Calculated properties

crystal  space group  method  remark  result  expt.
triclinic CuMn$_{2}$(PO$_{4}$)$_{3}$  P-1, no. 2  r²SCAN  -  site magnetic moment (max.) 3.20 μ_B; J$_{s}$ 0.00 T; energy by which FM order is favored over the best competing order -10 meV per magnetic atom  -
tetragonal Ba$_{2}$VO$_{4}$  I4/mmm, no. 139  r²SCAN  -  site magnetic moment (max.) 0.75 μ_B; J$_{s}$ 0.00 T; energy by which FM order is favored over the best competing order -65 meV per magnetic atom  -
triclinic TaV$_{2}$O$_{6}$  P1, no. 1  r2SCAN+U  -  site magnetic moment (max.) 1.46 μ_B; J$_{s}$ 0.00 T; energy by which FM order is favored over the best competing order -2 meV per magnetic atom  -
post-perovskite CaIrO$_{3}$  -  r²SCAN  the magnetic order is undecided  site magnetic moment (max.) 0.41 μ_B; J$_{s}$ 0.00 T; Fermi-level spin polarization magnitude 0.00 %; energy by which FM order is favored over the best competing order -2 meV per magnetic atom  saturation moment per atom 0.008 μB (polycrystal, 5 K, SQUID magnetometry)
hexagonal Ni$_{2}$ZrGe  P6$_{3}$/mmc, no. 194  r²SCAN  the magnetic order is undecided  site magnetic moment (max.) 0.12 μ_B; J$_{s}$ 0.05 T; Fermi-level spin polarization magnitude 34 %; energy by which FM order is favored over the best competing order 1 meV per magnetic atom  -
monoclinic LiNiO$_{2}$  C2/m, no. 12  r²SCAN  the magnetic order is undecided  site magnetic moment (max.) 0.84 μ_B; J$_{s}$ 0.35 T; Fermi-level spin polarization magnitude 100 %; energy by which FM order is favored over the best competing order 1 meV per magnetic atom  -
Zr3NbCo8  R3m  r²SCAN  -  site magnetic moment (max.) 1.50 μ_B; J$_{s}$ 0.67 T; Fermi-level spin polarization magnitude 32 %; energy by which FM order is favored over the best competing order 10 meV per magnetic atom  -
Cu2TcBr6  R-3  r²SCAN  -  site magnetic moment (max.) 2.10 μ_B; J$_{s}$ 0.00 T; energy by which FM order is favored over the best competing order -16 meV per magnetic atom  -
cubic V$_{3}$Zn  Pm-3n, no. 223  r²SCAN  -  site magnetic moment (max.) 1.18 μ_B; J$_{s}$ 0.00 T; Fermi-level spin polarization magnitude 0.00 %; energy by which FM order is favored over the best competing order -19 meV per magnetic atom  -
orthorhombic ZrTiCo  Imma, no. 74  r²SCAN  the magnetic order is undecided  site magnetic moment (max.) 0.45 μ_B; J$_{s}$ 0.00 T; Fermi-level spin polarization magnitude 0.00 %; energy by which FM order is favored over the best competing order -1 meV per magnetic atom  -
BaMn2Ru4O11  Cc  r2SCAN+U  the magnetic order is undecided  site magnetic moment (max.) 3.86 μ_B; J$_{s}$ 0.00 T; energy by which FM order is favored over the best competing order -51 meV per magnetic atom  -
hexagonal Co$_{5}$Ga  P-62m, no. 189  r²SCAN  -  site magnetic moment (max.) 1.88 μ_B; J$_{s}$ 1.51 T; Fermi-level spin polarization magnitude 44 %; energy by which FM order is favored over the best competing order 103 meV per magnetic atom  -
rhombohedral Fe$_{6}$Co  R-3m, no. 166  r²SCAN  -  site magnetic moment (max.) 2.88 μ_B; J$_{s}$ 2.53 T; Fermi-level spin polarization magnitude 59 %; energy by which FM order is favored over the best competing order 159 meV per magnetic atom  -
monoclinic CaCu$_{2}$V$_{2}$O$_{8}$  P2$_{1}$/c, no. 14  r2SCAN+U  the magnetic order is undecided  site magnetic moment (max.) 0.71 μ_B; J$_{s}$ 0.00 T; energy by which FM order is favored over the best competing order -1 meV per magnetic atom  -
Sc3ZnTl2  P4/mmm  r²SCAN  the magnetic order is undecided  site magnetic moment (max.) 0.39 μ_B; J$_{s}$ 0.06 T; Fermi-level spin polarization magnitude 9 %; energy by which FM order is favored over the best competing order 0.0 meV per magnetic atom  -
orthorhombic VNiP  Pnma, no. 62  r²SCAN  -  site magnetic moment (max.) 1.28 μ_B; J$_{s}$ 0.00 T; Fermi-level spin polarization magnitude 0.00 %; energy by which FM order is favored over the best competing order -39 meV per magnetic atom  -
Ba3O  R-3  r²SCAN  the magnetic order is undecided  site magnetic moment (max.) 0.11 μ_B; J$_{s}$ 0.14 T; Fermi-level spin polarization magnitude 65 %  -
triclinic Cu$_{2}$Mg(PO$_{4}$)$_{2}$  P-1, no. 2  r2SCAN+U  -  site magnetic moment (max.) 0.74 μ_B; J$_{s}$ 0.00 T; energy by which FM order is favored over the best competing order -10 meV per magnetic atom  -
Y3VO6  Cmc21  r2SCAN+U  the magnetic order is undecided  site magnetic moment (max.) 1.45 μ_B; J$_{s}$ 0.17 T; energy by which FM order is favored over the best competing order 0.0 meV per magnetic atom  -
spinel CdFe2O4  Fd-3m  r2SCAN+U  -  site magnetic moment (max.) 4.02 μ_B; J$_{s}$ 0.00 T; energy by which FM order is favored over the best competing order -19 meV per magnetic atom  -
cubic CaVO$_{2}$  Fd-3m, no. 227  r2SCAN+U  -  site magnetic moment (max.) 2.21 μ_B; J$_{s}$ 0.00 T; energy by which FM order is favored over the best competing order -148 meV per magnetic atom  -
Cr3MnAl2  P4/mmm  r²SCAN  -  site magnetic moment (max.) 2.97 μ_B; J$_{s}$ 0.84 T; Fermi-level spin polarization magnitude 45 %  -
orthorhombic Ag$_{3}$TiTe$_{4}$  Cmmm, no. 65  r2SCAN+rVV10  the magnetic order is undecided  site magnetic moment (max.) 0.34 μ_B; J$_{s}$ 0.01 T; Fermi-level spin polarization magnitude 9 %; energy by which FM order is favored over the best competing order 2 meV per magnetic atom  -
rhombohedral NiPtF$_{6}$  R-3, no. 148  r²SCAN  -  site magnetic moment (max.) 1.70 μ_B; J$_{s}$ 0.25 T; energy by which FM order is favored over the best competing order 2 meV per magnetic atom  saturation moment per atom 0.136 μB (LiSbF6 type, 4.2 K, magnetization vs 1/H)
rhombohedral Fe$_{5}$Ni$_{2}$  R-3m, no. 166  r²SCAN  -  site magnetic moment (max.) 3.01 μ_B; J$_{s}$ 2.26 T; Fermi-level spin polarization magnitude 63 %; energy by which FM order is favored over the best competing order 129 meV per magnetic atom  -
MnPd3O6  P2/m  r2SCAN+U  the magnetic order is undecided  site magnetic moment (max.) 2.68 μ_B; J$_{s}$ 0.33 T; Fermi-level spin polarization magnitude 10 %; energy by which FM order is favored over the best competing order 1 meV per magnetic atom  -
CuMn4GaS8  F-43m  r²SCAN  -  site magnetic moment (max.) 3.83 μ_B; J$_{s}$ 0.73 T; Fermi-level spin polarization magnitude 96 %; energy by which FM order is favored over the best competing order 22 meV per magnetic atom  -
Bi2MnSe4  C2/m  r²SCAN  -  site magnetic moment (max.) 4.40 μ_B; J$_{s}$ 0.00 T; energy by which FM order is favored over the best competing order -12 meV per magnetic atom  ordered moment 3.45 μB (single crystal, for Mn, 4.2 K, single-crystal neutron diffraction)
cubic Gd$_{3}$AlO  Pm-3m, no. 221  r²SCAN  -  site magnetic moment (max.) 7.02 μ_B; J$_{s}$ 0.00 T; Fermi-level spin polarization magnitude 0.00 %; energy by which FM order is favored over the best competing order -17 meV per magnetic atom  -
tetragonal ScFe$_{4}$Al$_{8}$  I4/mmm, no. 139  r²SCAN  -  site magnetic moment (max.) 1.92 μ_B; J$_{s}$ 0.42 T; Fermi-level spin polarization magnitude 44 %; energy by which FM order is favored over the best competing order 10 meV per magnetic atom  ordered moment 1.19 μB (single crystal, for Fe, 8 K, single-crystal neutron diffraction)
cubic YZrFe$_{4}$  F-43m, no. 216  r²SCAN  -  site magnetic moment (max.) 2.56 μ_B; J$_{s}$ 0.86 T; Fermi-level spin polarization magnitude 16 %  -
trigonal TcFe$_{5}$  P-3m1, no. 164  r²SCAN  -  site magnetic moment (max.) 2.83 μ_B; J$_{s}$ 0.00 T; Fermi-level spin polarization magnitude 0.00 %; energy by which FM order is favored over the best competing order -24 meV per magnetic atom  -